First-principles data

Within r²SCAN, SrP₃ [#12] is found to have a density ρ of 3.36 g/cm^3, an energy relative to the most stable decomposition products of -30 meV atom⁻¹ and a DOS(E_F) of 0.01 per eV per atom. TaNb3B4O16 [P-4m2] was studied in r²SCAN, where its density ρ equals 5.92 g/cm^3, its energy relative to the most stable decomposition products equals 0 meV atom⁻¹ and its atomisation energy per atom equals 6.89 eV per atom. RbLi2AsS4 [I-42m] was studied in r²SCAN, averaged at 300 K, where its avg. m_h* equals 2.64 m_0. InTe [#160] was studied in r²SCAN, where its E_form equals -0.5 eV per atom. Experiment gives InTe (I4/mcm) a formation enthalpy of -17.2 kcal/mol (298 K). Li2Ga [Cmcm] was studied in r²SCAN, where its average volume per atom equals 15 Å^3/atom. Experiment gives it a volume of 15.83 Å³/atom (diffraction). AuZnGa [#216] was studied in r²SCAN, from the optical spectrum, where its conduction-electron plasma energy equals 8.74 eV. Within r²SCAN, La₃Ta₂N₆ [#139] is found to have a magnetic moment per atom of 0.0 μB/atom. Within r²SCAN+rVV10, Pd₂B [#58] is found to have an E_form of -0.3 eV per atom. Within r²SCAN+rVV10, IrSi₃P₃ [#1] is found to have a magnetic moment per atom of 0.0 μB/atom. Within HSE06, SrLaO₂Br [#63] is found to have an E_form of -3.0 eV per atom. Within an optimally tuned hybrid (PBE-based), CsHICl [#127] is found to have an optimally tuned short-range exact-exchange fraction of 47.8 % and a second central moment of the Wannier function used in the tuning procedure of 6.08 Å². NaCl-type SnSe was studied in HSE06+D3, where its average volume per atom equals 26 Å^3/atom. As measured, SnSe (Fm-3m) has a volume of 27.27 Å³/atom (diffraction). Within r²SCAN, La₃CuCl₃ [#221] is found to have an average volume per atom of 30 Å^3/atom. CsPt₂Se₃ [#166] was studied in r²SCAN+rVV10, where its ε(0) equals 10. ZrNiPt₂ [#123] was studied in r²SCAN, where its magnetic moment per atom equals 0.0 μB/atom. Within r²SCAN+rVV10, TaWO₅(OH) [#1] is found to have a magnetic moment per atom of 0.0 μB/atom.